First-principles data

At the PBE level, the (101) facet of Ba2Bi [I4/mmm, no. 139] shows a workfunction of 2.15 eV.
According to PBE, the (001) surface of CsPtPb4 [P4/nbm] (another cut) has a specific surface energy of 0.18 J/m2.
According to r2SCAN, NiPdAs [P-62m] has a cell volume per atom of 13.8 Å³/atom.
According to VASP (PBEsol), TiRe (B2) (Re richness: 0.3) has an average E_surf of 1.93 J/m2, a proportion of {100} facets of 88.4 %, a scatter in the work function φ of 80 meV and an average of the surface stress of 0.578 N/m.
According to our DFT code (PBEsol), Si: silicon with 2 Na and 1 H added, and 1 Si removed, in charge state −1, structure 264102 has an E_rel (start = 0) of -0.64 eV.
At the r2SCAN level, CuTi3PS4 [P2/m, no. 10] (remark: the magnetic order is undecided) shows a total magnetic moment per atom of 0.03 Bohr magnetons per atom.
According to learned potential, on a structure that it relaxed and DFT didn't, the (111) facet of C15 GdNi2 has a ΔE_ads of H* (MLFF energy, MLFF-optimised geometry) of -0.83 eV, a ΔE_ads of N* (MLFF energy, MLFF-optimised geometry) of -1.45 eV and an E_ads(H) − E_ads(N) (MLIP relaxation and energies) of 0.62 eV.
According to LDA, LiSrPd4 [Cmmm, no. 65] has a shear modulus G of 42 GPa and a Young's modulus (Y) of 109 GPa.
According to HSE (25% exact exchange in Si, 33% in Ge), GeSi:Ga (50% Si, N_Ga = 10^19.85 cm⁻³, T_growth = 900 °C) has an acceptor level EA of 0.0306 eV.
According to r2SCAN, the (111) facet of RbSrPd4 [F-43m, no. 216] (alternative termination) has a specific surface energy of 0.80 J/m2.
At the r2SCAN+rVV10 level, La4Lu [I4/m] shows a mass density of 7.03 g/cm3, an energy above the convex hull of competing phases of 36 meV per atom, an E_coh per atom of 4.26 eV atom⁻¹ and an electronic density of states at the Fermi level N(EF) of 1.43 per eV per atom.
According to r2SCAN+rVV10, the (211) facet of antiperovskite Ca3AuN has a specific surface energy of 0.97 J/m2.
According to DD-RSH-CAM, with the vacuum from r2SCAN+rVV10, the (0001) surface of HgCd2F6 [P-3m1] has a depth of the valence band maximum below the vacuum level from DD-RSH-CAM of 11.17 eV and a DD-RSH-CAM electron affinity of 4.29 eV.
In the lab, TaO(PO4) (P21/c) shows a volume of 14.08 Å³/atom (diffraction). According to r2SCAN, tantalum oxyphosphate (TaO(PO4)) [C2/c, no. 15] has a cell volume per atom of 12.7 Å³/atom.
According to r2SCAN+rVV10, BaSc2Sb [Cmcm, no. 63] (remark: the magnetic order is undecided) has a largest site-resolved magnetic moment of 0.36 Bohr magnetons, a magnetic polarization J of 0.08 T, a magnitude of the spin polarisation P at the Fermi energy of 4 % and a min(E_non-FM) − EFM of 1.1 meV per magnetic atom.
At the r2SCAN level, MnP-type ruthenium monophosphide shows a total magnetic moment per atom of 0.00 Bohr magnetons per atom.